DFT results

| Formula | Space group | System | experiment | Method | Remark | Result |
|---|---|---|---|---|---|---|
| NiMn2GeO6 | R-3 | - | - | r2SCAN+rVV10 | - | net moment 0.00 μB/atom |
| AgGaSiS4 | I-4 | - | - | a fit to the RPA's screening (on r2SCAN's bands) | - | inverse range of the screening 1.27 Å⁻¹ |
| intermetallic LiPd | Cmmm | - | - | r2SCAN | - | density 6.83 g/cm³; energy above competing phases 21 meV/atom; cohesive energy 3.23 eV/atom; states at Fermi level 0.27 per eV per atom |
| intermetallic BaSn2 | P63/mmc | - | - | r2SCAN | - | density 5.73 g/cm³; energy above competing phases 46 meV/atom; cohesive energy 3.50 eV/atom; states at Fermi level 0.20 per eV per atom |
| intermetallic NbMn2Co4Al | P4/mmm | - | - | r2SCAN | - | volume 12.4 Å³/atom |
| Li4NbS2Cl3 | P-6m2 | - | - | HSE06+D3 | - | net moment 0.00 μB/atom |
| cesium sodium lead telluride CsNaPbTe2 | I-4m2 | - | - | r2SCAN | - | density 4.87 g/cm³; energy above competing phases 41 meV/atom; cohesive energy 2.73 eV/atom |
| BaAuIn | P63/mmc | - | - | r2SCAN | - | energy of formation -0.67 eV/atom |
| rhodium lead phosphide Rh2PbP2 | I4/mmm | - | - | r2SCAN | - | energy of formation -0.46 eV/atom |
| iron chromium sulfide Fe3Cr8S16 | P-4m2 | element: Fe | - | r2SCAN+U+V (U and V by linear response) | - | band gap by r2SCAN+U+V 0.88 eV |
| HfGeTe4 | Cmc21 | - | volume = 29.03 Å³/atom (290 K, diffraction) | PBE | - | volume 32.0 Å³/atom |
| intermetallic GdPt2Be | Pnma | - | - | r2SCAN | the magnetic order is undecided | net moment 1.80 μB/atom |
| NbCo2Pt | P4/mmm | double counting: fixed, kelvin: 600 | - | PBEsol+DMFT at 600 K with a fixed double counting, paramagnetic | - | paramagnet's gap by DMFT 0.0 eV; mass enhancement by DMFT 1.5; electronic heat capacity coefficient γ by DMFT, per formula unit 16.5 mJ/(mol K²); paramagnet's largest lasting local moment along one axis by DMFT 0.3 μB; largest instantaneous local moment along one axis by DMFT 1.72 μB |
| potassium iron phosphide KFe2P2 | I4/mmm | - | - | r2SCAN | - | density 3.61 g/cm³; energy above competing phases -58 meV/atom; cohesive energy 3.89 eV/atom |
| intermetallic YIrPtGa2 | P4/nmm | - | - | PBE | - | net moment 0.00 μB/atom |
| beta-MoNi4 | - | - | - | r2SCAN | - | net moment 0.00 μB/atom |